Simulation summary

Compound	Space group	Case	Functional	Remark	Result	experiment
ScAgCuAl	F-43m	-	HSEsol	-	mean atomic volume 16 Å³/atom	-
RhGaS	Pmn21	-	GAM	-	theoretical smallest direct gap 0.672 eV	-
TaRhCu4	F-43m	-	DFT-HSE06	-	theoretical E_g 0.0 eV	-
Ga3AlN3Sb	No. 8	-	DFT (LDA)	-	density of states within about 0.2 eV of the Fermi energy 0.053 states/eV per atom	-
intermetallic NiAl2	No. 65	-	SevenNet-l3i5 (machine-learned potential)	-	heat of formation -0.4 eV/atom	-
intermetallic NbRuPtAl	No. 119	-	DFT-HSE06	-	heat of formation -0.8 eV/atom	-
D03 Mn3Ga	No. 225	-	DFT-PBEsol	not the ground state	density of states within about 0.2 eV of the Fermi energy 1.381 states/eV per atom; Fermi velocity averaged over the Fermi surface 1.521 10⁵ m/s; electron spin polarization in an energy window around E_F 28.34 %; maximum spin magnetic moment on a single atom 1.177 μ_B	Mn3Ga (I4/mmm): ordered moment 2 μB (powder, for Mn, neutron diffraction)
CrB-type YGe	-	-3.6% uniaxial strain along [100], other dimensions held	DFT-r2SCAN	-	density of states within about 0.2 eV of the Fermi energy 0.485 states/eV per atom; Fermi velocity averaged over the Fermi surface 4.705 10⁵ m/s; uniaxial stress σ (positive in tension) -6.403 GPa	-
intermetallic ZrTiZn	No. 107	on the lattice of ZrTiAg	PBEsol+DMFT	-	highest long-lived on-site d-electron moment in the paramagnetic (PM) phase 0.301 μ_B; maximum equal-time d-shell moment 1.704 μ_B; quasiparticle mass renormalization 1.191	-
intermetallic Zr2InMg	No. 123	-	BLYP	-	density of states within about 0.2 eV of the Fermi energy 0.977 states/eV per atom; Fermi velocity averaged over the Fermi surface 2.973 10⁵ m/s	-
intermetallic ScZr2Al6	No. 191	on the lattice of ScZr2Ga6	DFT-PBEsol	-	density of states within about 0.2 eV of the Fermi energy 0.421 states/eV per atom	-
wurtzite lithium chloride	-	-	HSE06+BSE	-	E_B of the lowest-lying direct exciton 1.075 eV; E_opt (first bright exciton) 6.272 eV; real part of the complex refractive index at 589 nm with excitonic effects 1.734	LiCl (Fm-3m): refractive index 1.662 (at 589.3 nm, immersion method)